Simulation summary

* InSbPAs (Pmm2): HSE03 theoretical Eg 0.0 eV
* hafnium titanate (HfTiO₄) (Pmmm), +2.25% shear, axes [001] and [100]: PBE0 theoretical Eg 4.1 eV; vs experiment: HfTiO4 (orthorhombic, Pbcn): optical gap = 3.42 eV (film, annealed, indirect allowed transition, XPS Hf:Ti 0.38:0.62, optical absorption)
* Au3AlGa2S3Se3 (Cm): r²SCAN+D3(BJ) theoretical Eg 0.0 eV
* MgCd₂SnS₄ (P3m1): DFT (r2SCAN) theoretical Eg 1.3 eV
* InAl₃Sb₄ (Pmm2): hybrid DFT (HSE06) theoretical Eg 1.4 eV
* Sn2CO6 (C2): MS2 theoretical Eg 1.5 eV
* PbReSe₄ (P3m1), under 0.5 GPa: rev-vdW-DF2 theoretical Eg 0.0 eV
* InAlPAs (P3m1), -0.8% isotropic strain within the (0001) plane: GW (G0W0@LDA) theoretical Eg 0.9 eV
* MnFeCo₃Ni₃ (P4mm): rSCAN theoretical Eg 0.0 eV
* TlAsI₄ (Cmmm), at the lattice parameters of TlSbI₄: DFT-PBEsol theoretical Eg 0.4 eV
* GaAl₃O₆ (R3̄): PBE0@PBE theoretical Eg 7.1 eV; vs experiment: GaAl3O6 (alloy, R-3c): band gap = 7.88 eV (film, XPS energy-loss onset)
* WMoO₆ (P4cc): HSE06@PBE theoretical Eg 2.5 eV
* zinc-blende SiGe (F-43m): PBE0 theoretical Eg 1.8 eV; vs experiment: Si0.5Ge0.5 (alloy, amorphous): optical gap = 1.43 eV (film, hydrogenated a-Si,Ge:H, about 50 at.% Ge, magnetron sputtered, Tauc plot)
* In₂GaSbAs₂ (Imm2): PBE+D3(BJ) theoretical Eg 0.0 eV
* Mo₂SeTe₃ (P3m1), +1% isotropic strain within the (0001) plane: GW (G0W0@PBE) theoretical Eg 0.8 eV
* Ga₂Al₂P₃As (Amm2), +3.6% shear, axes [001] and [010]: HSE06@PBE theoretical Eg 1.9 eV
* FeCoF₄ (Cmmm): revPBE theoretical Eg 0.0 eV
* tin(II) oxide (SnO), 2D slab, biaxial in-plane strain ε = +1.6%: HSE06@PBE theoretical Eg 3.3 eV
* Ge₂STe (Cm), -1% isotropic strain within the (001) plane: DFT-PBE theoretical Eg 0.6 eV
* α-quartz silicon(IV) oxide (P3₁21), -3% isotropic strain within the (0001) plane: DFT-PBEsol theoretical Eg 5.8 eV; vs experiment: unstrained SiO2 (α-quartz, P3121): band gap = 8.9 eV
* ZrMoS₃Te (P3m1): DFT-PBEsol theoretical Eg 0.0 eV
* CuPt-ordered GaInAs2 (R3m): r²SCAN0 theoretical Eg 1.0 eV; vs experiment: Ga0.5In0.5As (alloy): band gap = 0.8 eV (polycrystal, 100 K, direct, n = 5e16 to 2.5e18 cm-3, photoconductivity)
* cadmium dichloride (CdCl₂) (R3̄m), +1.5% [11̄00] uniaxial strain: DFT (LDA) theoretical Eg 3.0 eV; vs experiment: unstrained CdCl2 (R-3m): band gap = 6.4 eV (single crystal, near-normal-incidence reflectance)
* 3R-tungsten(IV) selenide (R3m): r²SCAN+rVV10 theoretical Eg 1.0 eV; vs experiment: WSe2 (2H, P63/mmc): band gap = 1.2 eV (bulk, indirect)